First-principles data

## (C<sub>4</sub>H<sub>7</sub>N)<sub>2</sub>(Br<sub>2</sub>) (space group C2/m, no. 12)
r2SCAN+D4 results
V/N: 11.3 Å³/atom

## Rh<sub>3</sub>SeI<sub>7</sub> (space group P3m1, no. 156)
r2SCAN+rVV10 results
V/N: 29.6 Å³/atom

## K2SbAs3Te2 (space group P-1)
r2SCAN+rVV10 results
V/N: 32.6 Å³/atom

## Ba<sub>2</sub>AgNbO<sub>6</sub> (space group Fm-3m, no. 225)
r²SCAN results
V/N: 14.2 Å³/atom

## TlCoF6 (space group Fm-3m)
HSE results
V/N: 16.7 Å³/atom

## NaLa2FeO6 (space group P21/c)
r2SCAN+U results
V/N: 12.5 Å³/atom

## Nb<sub>6</sub>PtAu (space group Pm-3, no. 200)
r²SCAN results
V/N: 17.5 Å³/atom

## Cs<sub>2</sub>S<sub>3</sub> (space group Cmc2<sub>1</sub>, no. 36)
GGA-PBE results
V/N: 36.9 Å³/atom
experiment: volume = 34.21 Å³/atom (diffraction)

## CsCoO<sub>2</sub> (space group Cmce, no. 64)
r²SCAN results
V/N: 18.9 Å³/atom

## Li2Pd5F12 (space group R-3)
r²SCAN results
V/N: 12.8 Å³/atom

## L10 MnAl
r²SCAN results
V/N: 13.9 Å³/atom

## V<sub>3</sub>C<sub>2</sub> (space group R-3m, no. 166)
r²SCAN results
V/N: 10.1 Å³/atom

## EuPb<sub>3</sub> (space group Pm-3m, no. 221)
r2SCAN+rVV10 results
V/N: 29.2 Å³/atom
experiment: volume = 29.74 Å³/atom (diffraction)

## La2VTcO6 (space group R-3)
r2SCAN+U results
V/N: 12.5 Å³/atom

## Na<sub>3</sub>Bi<sub>2</sub>O<sub>2</sub>F<sub>5</sub> (space group I4/mmm, no. 139)
r²SCAN results
V/N: 14.3 Å³/atom

## CaFeNiAs<sub>2</sub> (space group I-4m2, no. 119)
r²SCAN results
V/N: 17.4 Å³/atom

## NaCuCd<sub>3</sub>S<sub>4</sub> (space group R3m, no. 160)
r2SCANh results
V/N: 22.3 Å³/atom

## Rb3FeO2 (space group P42/mnm)
r²SCAN results
V/N: 25.2 Å³/atom

## LiNi3Si2O8 (space group C2/m)
HSE results
V/N: 9.0 Å³/atom

## NbMn6Al2Ge4 (space group P6/mmm)
r²SCAN results
V/N: 14.1 Å³/atom

## Pd<sub>15</sub>Tl<sub>3</sub>Bi<sub>2</sub> (space group P4/mmm, no. 123)
r²SCAN results
V/N: 16.8 Å³/atom

## Sc<sub>3</sub>Ni<sub>3</sub>Ga<sub>2</sub>Si (space group P-62m, no. 189)
r²SCAN results
V/N: 15.2 Å³/atom

## Ba<sub>2</sub>EuI<sub>4</sub>Cl<sub>2</sub> (space group Cc, no. 9)
GGA-PBE results
V/N: 46.7 Å³/atom

## LiLaSnP2 (space group P21/c)
r²SCAN results
V/N: 25.7 Å³/atom